Computed values

At the CHGNet 0.3.0 (machine-learned potential) level, ScFeO3 (space group R-3c, no. 167) shows a V/N of 11 Å3/atom. At the vdW-DF3-opt2 level, TaV2C (space group Cmcm) shows a V/N of 12 Å3/atom. According to PBEsol, Na2ZnSiTe4 (space group I-4) has a softest optical mode frequency at q = 0 (negative if unstable) of 27.44 cm^-1, a mean high-frequency relative permittivity of 6.845 and a mean long-wavelength refractive index of 2.616. At the TASK level, wurtzite GaP (space group P6_3mc, no. 186) (biaxially strained by -1.5% in the (10-10) plane) shows a computed minimum direct band gap of 2.094 eV. Measurements on GaP (P63mc) find a band gap of 2.19 eV (nanostructure, film, 10 K, photoluminescence excitation). At the TASK level, YScIn2N4 (space group P4mm, no. 99) shows a mh* (harmonic average over directions) of 0.728 m_0. At the PBEsol level, Nb2O5 (space group Fdd2, no. 43) (remark: without LO-TO splitting) shows a highest Γ-point phonon frequency of 988 cm^-1. In the lab, Nb2O5 (H, P2/m) shows a highest zone-centre phonon of 995 cm⁻¹ (298 K). At the vdW-DF-C09 level, CaLaCuGa (space group F-43m) shows a K0 of 57 GPa. At the PBEsol level, WNi3Ga2 (space group P4/mmm) shows a V/N of 12 Å3/atom. At the PBEsol level, B2NP (space group Pmn21) shows a transverse wave speed cT in a polycrystalline solid of 7.967 km s⁻¹ and a θD from the mean sound velocity of 1275 K. At the r2SCAN level, Ba2AgAu4Bi3 (space group P-4m2) shows a formation energy of -0.5 eV per atom. According to OFR2, BaRu2BP (space group I4mm) has a N(E) within ~0.2 eV of EF of 0.241 states/eV per atom. At the LDA level, ordered InAs0.75Sb0.25 (space group R3m, no. 160) shows a formation energy of -0.2 eV per atom. At the r2SCAN level, Nb3Mo2Rh (space group P4/mmm, no. 123) shows a N(E) within ~0.2 eV of EF of 0.636 states/eV per atom, a direction-averaged Drude plasma frequency of 4.311 eV, a bare in-plane plasma frequency ωp,ab of 4.569 eV, a c-axis Drude plasma frequency of 3.743 eV, a ρ0λ averaged over transport directions of 13.88 10⁻¹⁶ Ω m² and a product of resistivity and electron mean free path in the ab plane of 12.30 10⁻¹⁶ Ω m². According to rev-vdW-DF2, BaCd3Te4 (space group P4/mmm, no. 123) (same cell size and shape as BaCa3Te4) has a N(E) within ~0.2 eV of EF of 0.471 states/eV per atom. According to LAK, Li2ZnSiTe4 (space group I-42m) (remark: doubtful: it includes the strain energy of another functional's geometry) has a formation energy of -0.6 eV per atom. At the MACE-MPA-0 (machine-learned potential) level, NdIr2 (space group Fd-3m, no. 227) shows a V/N of 19 Å3/atom. In experiments on NdIr2 (Fd-3m), the volume is 18.33 Å³/atom (diffraction).